{"compound": "MoSeS", "space_group": "P-3m1", "system": "+1.2% biaxial strain in the (0001) plane", "method": "GFN1-xTB (tight binding)", "remark": "doubtful: it relaxed to a cell whose proportions differ from the given one's by over 8%", "cell volume per atom [Å3/atom]": 19.5}
{"compound": "Cl1 Cu1 In1 P1", "space_group": "I2_12_12_1", "system": "-1% biaxial strain in the (001) plane", "method": "MACE-MPA-0 (machine-learned potential)", "cell volume per atom [Å3/atom]": 24.5}
{"compound": "Mg1 O4 Zn3", "space_group": "P3m1", "system": "-2.25% biaxial strain in the (10-10) plane", "method": "MACE-MPA-0+D3(BJ) (machine-learned potential)", "cell volume per atom [Å3/atom]": 11.8}
{"compound": "Si8 Ta3 Ti1", "space_group": "C222", "system": "+2.4% uniaxial strain along [010]", "method": "WC", "cell volume per atom [Å3/atom]": 14.4}
{"compound": "CaF2", "space_group": "Fm-3m", "system": "-1% uniaxial strain along [001]", "method": "DFT-PBE", "cell volume per atom [Å3/atom]": 13.9, "experiment": "unstrained CaF2 (Fm-3m): volume 13.58 Å³/atom (diffraction)"}
{"compound": "CuAl", "space_group": "P4/mmm", "method": "DFT-PBE", "cell volume per atom [Å3/atom]": 13.4, "experiment": "CuAl (C2/m): volume 14.03 Å³/atom (diffraction)"}
{"compound": "antiperovskite Sc3PbB", "system": "at 6 GPa", "method": "PET-OMat-S (machine-learned potential)", "cell volume per atom [Å3/atom]": 19.2, "experiment": "Sc3PbB (Pm-3m) at ambient pressure: volume 19.75 Å³/atom (diffraction)"}
{"compound": "MnP (manganese phosphide)", "space_group": "Pnma", "method": "DFT-PBEsol", "cell volume per atom [Å3/atom]": 11.5, "experiment": "volume 12.34 Å³/atom (diffraction)"}